DFT results

As measured, Na2Ti3O7 (P21/m) has an optical gap of 3.7 eV (pristine, undoped, UV-vis diffuse reflectance). With PBEsol-1/2, we obtain for monoclinic Na₂Ti₃O₇ (sodium trititanate) (space group No. 11) (using the r²SCAN-relaxed structure) a theoretical band gap of 4.39 eV.

Experiment gives SnSe (Pnma) a band gap of 0.99 eV (orthorhombic (GeS-type, Pnma), single crystal, 20 K, x-polarised optical absorption). Calculations on alpha-tin selenide with PBE+D3 yield a theoretical band gap of 0.44 eV.

Calculations on hexagonal BaFe₁₂O₁₉ (barium hexaferrite) (space group No. 194) (structure optimized with r2SCAN+U) with r2SCAN0 yield a theoretical band gap of 4.05 eV.

Measurements on Pd3P2S8 (P-3m1) find a band gap of 2.0 eV (trigonal layered kagome, single crystal, optical transmittance). Calculations on trigonal Pd₃P₂S₈ (palladium thiophosphate) (space group No. 164) (r2SCAN+rVV10 optimized structure) with G0W0 from r2SCAN, plus r2SCAN's shift by spin-orbit coupling yield a theoretical band gap of 2.56 eV.

Measurements on PdS2 (Pbca) find a band gap of 0.8 eV (powder, upper end of quoted experimental range 0.7-0.8 eV). With r2SCAN0, we obtain for orthorhombic palladium disulfide (using the r²SCAN-relaxed structure) a theoretical band gap of 2.00 eV.

In experiments on KTaO3 (Pm-3m), the band gap is 3.4 eV. With G0W0 from r2SCAN, we obtain for cubic perovskite potassium tantalate (using the r²SCAN-relaxed structure) a theoretical band gap of 3.94 eV.

Experimentally, PbSe (Fm-3m) has a band gap of 0.27 eV (powder, diffuse reflectance). Calculations on rock-salt PbSe (space group Fm-3m) (on the r2SCAN+rVV10 structure) with G0W0 from r2SCAN yield a theoretical band gap of 0.87 eV.

Calculations on orthorhombic Ba₂In₂Se₅ (space group No. 61) (r2SCAN+rVV10 optimized structure) with HSE yield a theoretical band gap of 2.36 eV.